BaSrHf2O6 (No. 123) / LDA / V/N 13.7 Å^3/atom
SnSi7C8 (No. 160), uniaxial strain ε = -1.5% along [0001] / PBE (remark: doubtful: the gap is so narrow that the bands may be inverted) / average electron effective mass 0.31 m0
3R-WS2 (R3m), -3.6% biaxial strain in the (0001) plane, other dimensions held / GFN1-xTB (tight binding) / mh* (harmonic average over directions) 0.710 m0 / strain energy 36.65 meV atom⁻¹ / mean in-plane normal stress in the tension-positive convention -10.41 GPa [expt.: WS2 (single layer, P63/mmc): hole mass 0.39 m_e (monolayer, film, 300 K, parabolic fit of ARPES bands)]
ZrSSe, 2D slab, constrained to the SnSSe lattice / PBE (remark: doubtful) / valence band maximum below the vacuum level 5.99 eV
La4HfZr2O12 (No. 148), uniaxial strain ε = -1% along [11-20] / PBEsol / average electron effective mass 1.35 m0
Pt2AgZn (No. 47), +1% equibiaxial strain in (100) / r2SCAN / mean density of states in a window of roughly ±0.2 eV centred on EF 0.325 states/eV per atom / mean Fermi velocity ⟨vF⟩ 8.477 10⁵ m/s / strain energy 2.291 meV atom⁻¹ / mean in-plane normal stress in the tension-positive convention 2.384 GPa
YSc2Al2N5 (No. 160), R3m ordering, 30% unlike pairs / PBEsol / ΔE relative to the R3m ordered structure (20% unlike pairs) -3.995 meV atom⁻¹
InGa2N2As (P3m1) / MACE-MPA-0 (machine-learned potential) / formation energy -0.09 eV per atom
Ti2CN (No. 123), uniaxial strain ε = -0.8% along [100] / PET-MAD-S 1.6 (machine-learned potential) / V/N 9.8 Å^3/atom
BaMnSb2 (I4/mmm), +2.4% biaxial strain in the (001) plane / PBEsol (remark: not the ground state) / magnetic moment 1.00 μB per atom
SnZrTe3 (R3m) / PBEsol / mean density of states in a window of roughly ±0.2 eV centred on EF 0.247 states/eV per atom
CaCu5-type LaCo5, +2% equibiaxial strain in (0001) / rVV10 / mean density of states in a window of roughly ±0.2 eV centred on EF 1.680 states/eV per atom / spin polarization near the Fermi level -77.96 % / highest spin magnetic moment among all atomic sites 1.499 μB [expt.: unstrained LaCo5 (P6/mmm): ordered moment 1.6 μB (for Co, 293 K, time-of-flight neutron powder diffraction)]
GaAl2F9 (No. 123) / PBEsol / lattice parameter a 3.709 Å / length of lattice vector c 11.06 Å / mass per unit volume 3.215 g cm⁻³ / mean distance to the closest neighbouring atom 1.833 Å / d_min(Ga–first shell) 1.855 Å / maximum first-shell Ga–neighbour separation r_max 1.925 Å
BaSrZr2O6 (No. 123) / PBE (remark: doubtful) / mh* (harmonic average over directions) 1.283 m0
VSSe (No. 187), +1% equibiaxial strain in (0001) / r²SCAN+rVV10 / magnetic moment 0.31 μB per atom
MnCoNi6 (No. 123) / PET-OMat-S (machine-learned potential) (remark: without LO-TO splitting) / ω_max(Γ) 279 cm⁻¹